{"compound": "orthorhombic UGe2", "space_group": "No. 65", "system": "+1.5% biaxial strain in the (100) plane", "method": "PET-OMat-S (machine-learned potential)", "V/N [Å^3/atom]": 21}
{"compound": "FeF3", "space_group": "Pm-3m", "system": "spins up-down-up-down", "method": "OFR2", "largest local spin magnetic moment μ_spin [μ_B]": 4.166, "energy referenced to the calculation started from parallel spins [meV per Fe atom]": -118.4, "observed": "FeF3 (Fd-3m): ordered moment = 3.32 μB (for Fe, by neutron scattering)"}
{"compound": "C40 WAl2", "method": "WC", "calculated bandgap energy [eV]": 0.0}
{"compound": "monoclinic C12H8AgN5O3", "space_group": "No. 5", "system": "at 1.5 GPa", "method": "r²SCAN+D3(BJ)", "electron band mass [m0]": 2.06}
{"compound": "monoclinic InAl5Sb6", "space_group": "No. 6", "system": "-0.5% biaxial strain in the (001) plane", "method": "DFT (PBEsol)", "remark": "doubtful: the result may have an error that comes from the set-up or the analysis", "electron band mass [m0]": 0.15}
{"compound": "orthorhombic Mo2VReS8", "space_group": "No. 44", "system": "+1.2% biaxial strain in the (010) plane", "method": "optB88-vdW", "calculated bandgap energy [eV]": 0.4}
{"compound": "hexagonal Co3Si", "space_group": "No. 194", "method": "DFT (PBEsol)", "electronic density of states near the Fermi level (within about 0.2 eV) [states/eV per atom]": 1.110}
{"compound": "BrI", "space_group": "P63/mmc", "method": "RPA@r²SCAN", "remark": "doubtful: it includes the strain energy of another functional's geometry", "energy difference ΔE with respect to the Cmcm phase [meV/atom]": 534.0}
{"compound": "monoclinic Ba3Sr2CaPd3Ag3", "space_group": "No. 5", "system": "+2% biaxial strain in the (100) plane, other dimensions held", "method": "TM", "electronic density of states near the Fermi level (within about 0.4 eV) [states/eV per atom]": 0.536}
{"compound": "rhombohedral BaRa2Ga3Si3H3", "space_group": "No. 146", "method": "DFT (r2SCAN)", "electron band mass [m0]": 0.39}
{"compound": "CaCoGe", "space_group": "P4/nmm", "method": "mBEEF", "remark": "doubtful: it relaxed to a cell whose proportions differ from the given one's by over 8%", "V/N [Å^3/atom]": 20}
{"compound": "orthorhombic Pd4NiCuSn2", "space_group": "No. 47", "method": "hybrid DFT (HSE06)", "minimum optical phonon frequency ω_min at the Γ point (imaginary modes negative) [cm^-1]": 80.98}
{"compound": "rhombohedral Mn3Cu3Se8", "space_group": "No. 166", "system": "spins parallel", "method": "TASK", "largest local spin magnetic moment μ_spin [μ_B]": 3.729}
{"compound": "hexagonal Ti4InPbN2", "space_group": "No. 187", "method": "DFT (r2SCAN)", "mass density [g cm⁻³]": 7.555, "average nearest-neighbor distance [Å]": 2.328, "lattice parameter along the a axis [Å]": 3.168, "lattice parameter c [Å]": 13.69, "average nearest-neighbor distance at the 12-coordinate Pb site [Å]": 3.088}
{"compound": "tetragonal HfO2", "method": "DFT (PBEsol)", "formation energy per atom [eV/atom]": -3.6, "observed": "HfO2 (phase not stated): formation enthalpy = -1110 kJ/mol"}
{"compound": "tetragonal HfTi2Cu", "space_group": "No. 123", "method": "MS-PBEl", "calculated bandgap energy [eV]": 0.0}